Computed values

CoPdB (Fmmm, #69) by DFT (PBEsol) → theoretical density 9.621 g/cc, nearest-neighbor distance averaged over all atoms 2.223 Å, length of lattice vector a 4.550 Å, cell length b 7.263 Å, c-axis length 7.361 Å, average distance from the Pd site to its 15 nearest neighbors 2.594 Å
Y2NiMnO6 (P-6m2, #187) by DFT (PBE) → net magnetic moment μ 0.4 Bohr magnetons per atom [measured: Y2NiMnO6 (P21/c): saturation moment per atom 0.497 μB (polycrystal, 5 K, magnetization up to 5 T)]
ordered Hg0.5Zn0.5S (P3m1, #156), ε_biax = -3.6% in the (0001) plane by DFT (PBEsol) → lattice strain perpendicular to the (0001) planes 2.746 %
CdLaScO4 (I4mm) by SevenNet-l3i5 (machine-learned potential) (remark: without LO-TO splitting) → ω_max(Γ) 650 cm-1
HfSnTe2Se2 (C2, #5), uniaxial strain ∥ [100]: +1.5% by PW91 → atomic volume 38 Å³/atom
gamma-InSe (R3m), at 4.5 GPa by PBE+D3(BJ) → (V − V0)/V0 -10.73 %
Ge2SbAlTe5 (P3m1, #156) by rev-vdW-DF2 → enthalpy of formation -0.2 eV atom⁻¹
BaCaPd4Bi4 (I4/mmm, #139) by PET-OMAD-S (machine-learned potential) → isotropic shear modulus μ (Hill approximation) 17.07 GPa, polycrystalline Young's modulus (Hill) 46.71 GPa, single-crystal elastic constant C11 74.77 GPa, single-crystal elastic constant C12 44.12 GPa, single-crystal elastic constant C13 53.54 GPa, single-crystal elastic constant C33 85.57 GPa
Ga3AsBi2 (P3m1, #156), keeping the Ga3AsSb2 lattice by DFT (PBEsol) → density of states N(E) averaged over approximately EF ± 0.2 eV 0.097 states/eV per atom
NbSeF2 (P4/mmm, #123) by SevenNet-l3i5 (machine-learned potential) → enthalpy of formation -1.9 eV atom⁻¹
tetragonal perovskite PbTiO3, ε_biax = +2% in the (110) plane by DFT (PBE) (remark: doubtful: it relaxed to a cell whose proportions differ from the given one's by over 8%) → directionally averaged hole effective mass (harmonic mean) 0.611 m_e, elastic strain energy 5.468 meV per atom, ⟨σ∥⟩ (tension positive) 2.958 GPa
ordered CdSe0.5S0.5 (P-4m2, #115), ε_biax = -0.75% in the (001) plane by DFT (PBE) → atomic volume 28 Å³/atom
W by LAK → atomic volume 16 Å³/atom [measured: volume 15.85 Å³/atom (298 K, diffraction)]
Sr2CoZn2F10 (C2/m, #12) by PBE+U → largest local magnetic moment (spin contribution) 2.790 μB
L12 Pt3Sn (Pm-3m) by revPBE → density of states N(E) averaged over approximately EF ± 0.2 eV 0.295 states/eV per atom, Fermi-surface average of vF 2.955 10⁵ m/s
YGaAl2N4 (P-42m) by HSE06@PBE → calculated bandgap 3.1 eV